First-principles data

formula & space group & case & experiment & method & remark & result \\
\hline
tetragonal Zr2Hf2Si4SeS3 & I4mm & - & - & DFT (PBE) & doubtful & isotropic shear modulus μ (Hill approximation) 49.74 GPa; E_Hill 122.7 GPa; Voigt-Reuss-Hill Poisson ratio ν_VRH 0.234; longitudinal wave velocity of the polycrystalline aggregate 4.665 km s⁻¹; transverse sound velocity vt of the polycrystalline aggregate 2.750 km s⁻¹; Debye characteristic temperature from elastic data 350.1 K \\
trigonal GaCaGeH & P3m1 & - & - & optB86b-vdW & - & theoretical electronic band gap 0.46 eV \\
Ni2HgPb & P-6m2 & - & - & PET-OMat-S (machine-learned potential) & - & E_f 0.10 eV/atom \\
rhombohedral AlGaNP & R3m & (11-20)-oriented surface, 6.9 Å thick & - & DFT-LDA & - & electron affinity 4.26 eV \\
trigonal SnPb2Se3 & P-3m1 & (11-20)-oriented surface, 8.6 Å thick & - & DFT (PBEsol) & - & IP 4.47 eV \\
ScIn2Al3N6 & P3m1 & neutral Al vacancy (site 1 of 3), 36-atom cell & - & DFT (PBEsol) & - & mean outward relaxation of the nearest neighbours around the defect 0.315 Å; largest displacement magnitude among host-lattice atoms 0.417 Å \\
monoclinic Al2CoRu & P2_1 & - & - & PET-OMat-S (machine-learned potential) & - & isotropic shear modulus μ (Hill approximation) 67.65 GPa; E_Hill 179.4 GPa \\
cubic Al4CdMgO8 & F-43m & neutral Mg-on-Al antisite defect, simulation box of 28 atoms & - & DFT-LDA & - & M_tot per cell 1 μB; largest local spin magnetic moment μ_spin 0.147 μB \\
orthorhombic Ag5Cl3IBr & Imm2 & - & - & PET-OMAD-S (machine-learned potential) & - & volume 22.1 Å³/atom \\
tetragonal SnSiO4 & I4_1/amd & Ta at the Sn position, x_Ta = 16.7% & - & DFT (PBE) & - & lattice constant a 6.605 Å; c 6.121 Å; average nearest-neighbor distance at the 8-coordinate dopant site 2.135 Å; relative change in mean atomic volume 1.179 % \\
HfSiO4 & I41/amd & (110) surface, 4.6 Å film & - & DFT (PBEsol) & - & IP 7.86 eV \\
trigonal GaIn5N6 & P31m & (10-10)-oriented surface, 10.4 Å thick & - & r2SCAN+D3(BJ) & doubtful: it includes the strain energy of another functional's geometry & surface energy per unit area 1.75 J/m^2 \\
TaNbC2 & P-6m2 & (11-20) surface, 5.5 Å film & - & DFT (PBE) & doubtful: the k-mesh, or the interpolation on it, may be too coarse & electron work function 4.04 eV \\
cubic SnAgAu2 & Fm-3m & - & - & optB88-vdW & - & DOS near EF (about ±0.4 eV) 0.230 states/eV per atom \\
monoclinic RhRuO4 & P2_1/c & (001)-oriented surface, 5.1 Å thick & - & r2SCAN+rVV10 & doubtful: it includes the strain energy of another functional's geometry & surface energy per unit area 1.76 J/m^2 \\
orthorhombic AlGa2As3 & Imm2 & (100)-oriented surface, 10.1 Å thick & - & rSCAN & - & IP 5.39 eV \\
wurtzite CdSe & P6_3mc & (11-20)-oriented surface, 6.5 Å thick & CdSe (P63mc): ionisation energy = 6.62 eV (photoemission) & DFT (PBEsol) & - & IP 5.84 eV \\
monoclinic Ge2Si3 & Cm & As at the Si position (site 4 of 6), 1 of 18 replaced & - & r2SCAN meta-GGA & - & lattice constant a 12.95 Å; b-axis lattice constant 3.926 Å; c 9.547 Å; average nearest-neighbor distance at the 4-coordinate dopant site 2.457 Å; relative change in mean atomic volume 0.283 % \\
tetragonal SnO & - & isolated sheet, 2 monolayers & - & vdW-DF-C09 & - & cleavage energy 0.62 J/m^2 \\
rhombohedral TaTiC2 & R-3m & (11-20)-oriented surface, 6.2 Å thick & - & r2SCAN meta-GGA & doubtful: it includes the strain energy of another functional's geometry & surface energy per unit area 3.74 J/m^2 \\
monoclinic Ga10PN5As4 & Pm & - & - & DFT (PBE) & - & theoretical electronic band gap 0.00 eV \\
KYS2 & R-3m & (11-20) surface, 6.1 Å film & - & revPBE & doubtful: it includes the strain energy of another functional's geometry & surface energy per unit area 0.64 J/m^2 \\
rhombohedral B2NP & R3m & (11-20)-oriented surface, 8.7 Å thick & - & HSE06@PBE & - & electron affinity 4.09 eV \\
monoclinic NbTaTiO6 & C2/m & neutral Ta monovacancy (site 2 of 2), 36-atom supercell, referenced to the pure elements & - & PET-MAD-S 1.6 (machine-learned potential) & - & formation energy E_f 2.60 eV \\